Simulation summary

Calculations on the (001) surface of ZnSeO4 (P2/c) (4.8 Å film) with GGA-PBE (remark: doubtful: the cells may differ in a second way, such as a distortion that only some of them made, so their differences needn't come from the stated change) yield a mean nearest-neighbour distance of 1.725 angstrom, a vertical distance between the film's topmost and bottommost nuclei of 4.256 angstrom and a separation of the closest pair of atoms of 1.670 angstrom.

With PET-MAD-S 1.6 (machine-learned potential), we obtain for rhombohedral Ge4TeSe3 (R3m) a heat of formation of -0.12 eV per atom.

Calculations on rhombohedral Mg2Zn2Te3Se (R3m) with PW91 yield a computed electronic band gap of 0.70 eV.

Calculations on rhombohedral PbSiGe2 (R3m) with MACE-MPA-0 (machine-learned potential) yield a lowest q = 0 optical phonon frequency ν_opt (minus sign if imaginary) of 51.90 cm-1.

Calculations on Si substituting for B in w-BN (P63mc) (1 in 18) with GGA-PBEsol yield a cell parameter a of 2.564 angstrom, a c lattice constant of 4.260 angstrom, an average of the 4 shortest interatomic distances from the doping site of 1.706 angstrom and a relative change in volume per atom of 3.067 %.

Calculations on cubic Nb3Sn (Pm-3m) with GGA-PBEsol yield a cell volume per atom of 18.1 A^3/atom. In the lab, Nb3Sn (Pm-3n) shows a volume of 18.42 Å³/atom (diffraction).

With PET-OMAD-S (machine-learned potential), we obtain for a (1 0 0)-oriented orthorhombic HgZn2Se3 surface (Imm2) (8.2 Å film) a surface energy of 0.30 J/m^2.

Calculations on the (0001) surface of alpha-quartz SiO2 (P3221) (9.1 Å film) with GGA-PBE (remark: doubtful: it includes the strain energy of another functional's geometry) yield a surface energy of 2.29 J/m^2. Experimentally, SiO2 (quartz, P3121) has a mean surface energy of 0.78 J/m² (powder).

Calculations on S substituting for N (SN) (site 4 of 4) in rhombohedral ScAl5N6 (R3) (1 in 12) with GGA-PBE yield a cell parameter a of 5.661 angstrom, a c lattice constant of 15.37 angstrom, an average of the 4 shortest interatomic distances from the doping site of 2.367 angstrom and a relative change in volume per atom of 5.303 %.

With GGA-PBE, we obtain for a (1 0 0)-oriented CsAuBr3 perovskite surface (I4/mmm) (7.9 Å film) an electron affinity (EA) of 4.95 eV.

With GGA-PBEsol, we obtain for triclinic Mg4SnGeSi2N8 (P1) a cell volume per atom of 11.7 A^3/atom.

With PBE+D3(BJ), we obtain for In3GaSe4 (Pm) a theoretical density of 5.412 g/cm³, a mean nearest-neighbour distance of 2.587 angstrom, a cell parameter a of 6.882 angstrom, a unit-cell edge length b of 3.967 angstrom, a c lattice constant of 8.519 angstrom and an angle β between the conventional lattice vectors a and c of 105.6 °.

With LDA, we obtain for CrNbSe4 (Pmn21) an average DOS within approximately ±0.4 eV of the Fermi level of 0.499 states/eV per atom, a spin polarization near the Fermi level of 11.03 % and a maximum spin magnetic moment on a single atom of 2.218 μB.

With HSE06@PBE, we obtain for a (11-20)-oriented rhombohedral AlGaO3 surface (R3c) (4.9 Å film) a computed Eg (direct) of 3.841 eV. Experiment gives AlGaO3 (alloy, R-3c) a band gap of 6.45 eV (film, XPS energy-loss onset).

With r²SCAN, we obtain for a (3 1 1)-oriented fcc Mg surface (9.5 Å film) a surface energy of 0.81 J/m^2. As measured, Mg (P63/mmc) has a mean surface energy of 0.79 J/m².

Calculations on cubic LaAlO3 with r²SCAN yield a computed electronic band gap of 4.02 eV. Experimentally, LaAlO3 (R-3c) has a band gap of 5.6 eV (single crystal, optical measurement).